Electronic dielectric constant: calculated and measured

### rock-salt AgCl (Fm-3m)
| source | value | notes |
|---|---|---|
| r2SCAN | 4.52 | calculated |
| LDA | 5.859 | calculated |
| BLYP | 4.657 | calculated |
| HSE06 | 4.09 | calculated |
| PBEsol | 5.474 | calculated |
| lab | 4.2 | rocksalt |
| lab | 4 | NaCl type, infrared reflectivity oscillator fit |
| lab | 3.97 | - |
| lab | 4.01 | NaCl type |

### Ruddlesden–Popper Sr3Ti2O7 (I4/mmm)
| source | value | notes |
|---|---|---|
| r²SCANh | 4.61 | calculated |
| r²SCAN shifted to the HSE06 gap | 4.48 | calculated |
| r²SCAN+D3(BJ)-ATM | 4.905 | calculated |
| r2SCAN | 4.9 | calculated |
| PBEsol | 5.439 | calculated |
| lab | 4.7 | powder, infrared reflectivity fit |

### livingstonite (HgSb4S8)
| source | value | notes |
|---|---|---|
| revPBE+D3 | 13.6 | calculated |
| PBE0 | 6.92 | calculated |
| PBE | 10.4 | calculated |
| PBEsol | 13.2 | calculated |
| LDA | 14.3 | calculated |
| lab | 7 | livingstonite, 295 K |

### epsilon-FeSi (P213)
| source | value | notes |
|---|---|---|
| r²SCAN+D3 | 31.8 | calculated |
| lab | 200 | cubic B20, single crystal, FTIR reflectivity |

### stibnite (Sb2S3) (Pnma)
| source | value | notes |
|---|---|---|
| r2SCAN | 9.95 | calculated |
| lab | 9.5 | along c, 320 K, infrared reflectance |
| lab | 7.2 | orthorhombic, in the basal plane |

### wurtzite BeO (P63mc)
| source | value | notes |
|---|---|---|
| r2SCAN | 2.95 | calculated |
| PBE | 3.095 | calculated |
| LDA | 3.101 | calculated |
| PBE0 | 2.93 | calculated |
| PBEsol | 3.124 | calculated |
| lab | 2.95 | wurtzite |

### FeSi2 (Cmce)
| source | value | notes |
|---|---|---|
| r²SCAN shifted to the HSE06 gap | 17.6 | calculated |
| r2SCAN | 21 | calculated |
| lab | 31.4 | - |

### spinel CdCr2Se4 (Fd-3m)
| source | value | notes |
|---|---|---|
| r²SCAN and HSE06 | 8.77 | calculated |
| PBE0 | 8.53 | calculated |
| B3LYP | 8.96 | calculated |
| PBE | 12.6 | calculated |
| HSE06 | 8.77 | calculated |
| lab | 11 | spinel, 295 K |

### MoTe2 (P63/mmc)
| source | value | notes |
|---|---|---|
| r2SCAN | 17.25 | calculated |
| r²SCAN with independent particles and HSE06's gap | 16.72 | calculated |
| HSE06+D3 | 16.43 | calculated |
| lab | 20.3 | 2H, in the basal plane, infrared reflectivity |

### T′-Sm2CuO4 (I4/mmm)
| source | value | notes |
|---|---|---|
| r²SCAN shifted to the HSE06 gap | 5.01 | calculated |
| HSE06 | 4.66 | calculated |
| r²SCAN and HSE06 | 4.66 | calculated |
| lab | 6.5 | single crystal, in the basal plane, 300 K, infrared reflectance |

### rock-salt CaO (Fm-3m)
| source | value | notes |
|---|---|---|
| PBE0 | 3.32 | calculated |
| LDA | 3.879 | calculated |
| HSE06 | 3.34 | calculated |
| PBE | 3.782 | calculated |
| r²SCAN+D3 | 3.53 | calculated |
| lab | 3.33 | rocksalt |

### Sb2Se3 (Pnma)
| source | value | notes |
|---|---|---|
| r²SCAN with independent particles and HSE06's gap | 17.45 | calculated |
| lab | 15.1 | Sb2S3 type, single crystal, along c, 90 K, infrared reflectivity |
| lab | 13.7 | along a, 300 K, infrared reflectance |
| lab | 14.5 | Sb2S3 type, single crystal, in the basal plane, 90 K, infrared reflectivity |